Computed values

At the LDA level, K₂SeI₄ (No. 139) shows an E_form of -1.13 eV atom⁻¹.

According to M06-SX, GeBr4 (I-42m) (on the lattice of SiBr4) has a calculated band gap of 4.79 eV.

At the PBEsol level, intermetallic Zr₈Co₃Ni (No. 89) shows an average volume per atom of 17.6 Å3/atom.

According to DD-r2SCANH, Ba₃AsBr₃ (No. 221) (lattice fixed to that of Sr₃AsBr₃) has a calculated E_g^dir of 1.595 eV.

At the r2SCAN level, lanthanum magnesium nitride (La₃MgN) (No. 123) shows a calculated band gap of 0.00 eV.

Experiment gives unstrained SiS2 (orthorhombic, Ibam) a density of 2.02 g/cm³. At the r2SCAN+D3(BJ) level, CdI2-type silicon disulfide ([112̄0] axis strained uniaxially by +0.75%) shows a lattice parameter a of 3.275 Å, a lattice constant c of 5.832 Å, a D_calc of 2.814 g/cm³, an avg. NN distance r_NN of 2.294 Å, a smallest first-neighbour distance of sulfur of 2.294 Å and a longest S–neighbour distance in the first coordination sphere of 2.307 Å.

In experiments on CdSe (wurtzite, P63mc), the bulk modulus is 53 GPa. According to PBEsol, zinc-blende CdSe (F-43m) has a bulk modulus B_0 of 52 GPa.

According to r2SCAN+SOC, intermetallic SrCaLa₂Cu (No. 123) has a mean density of states in a window of roughly ±0.2 eV centred on E_F of 1.654 states/eV per atom.

At the PBEsol level, intermetallic TaRu₇ (No. 187) shows a mean density of states in a window of roughly ±0.2 eV centred on E_F of 0.857 states/eV per atom, a Hill shear modulus of 138.1 GPa, an E_VRH of 361.8 GPa, an elastic stiffness c11 of 547.2 GPa, an elastic stiffness c12 of 215.3 GPa and an elastic stiffness c13 of 176.3 GPa.

At the PBEsol level, Cd₅MgSe₃Te₃ (No. 156) shows an average volume per atom of 30.9 Å3/atom.

According to PET-OMat-S (machine-learned potential), intermetallic CaAgGa₃ (No. 119) has a lowest Γ-point phonon frequency excluding acoustic modes (imaginary reported as negative) of 57.94 1/cm.

At the rVV10 level, xenon (No. 194) (at 4.5 GPa) (remark: without LO-TO splitting) shows a highest phonon wavenumber at q = 0 (without LO–TO splitting) of 107 1/cm.

According to rMGGAC, cesium lead iridium hydride (CsPbIrH₆) (No. 156) has a directionally averaged hole effective mass (harmonic mean) of 2.471 mₑ.

According to MACE-MPA-0 (machine-learned potential), intermetallic MoNi₂Al (No. 123) has an average volume per atom of 12.5 Å3/atom.

At the HISS level, intermetallic HfCuIn (No. 194) shows a mean density of states in a window of roughly ±0.2 eV centred on E_F of 0.525 states/eV per atom.

According to r2SCAN+SOC, ordered PbS₀.₅Se₀.₂₅Te₀.₂₅ (No. 99) has an average volume per atom of 30.0 Å3/atom.